DFT results

compound  space group  system  functional  theoretical smallest direct gap [eV]  experiment
Ga5As2Sb3  I-4m2, No. 119  +2.4% uniaxial deformation along [110]  r²SCANh  0.666  -
chalcopyrite CuGaS2  I-42d  -  LDA  1.031  band gap 2.5 eV (10 K, free-exciton photoluminescence)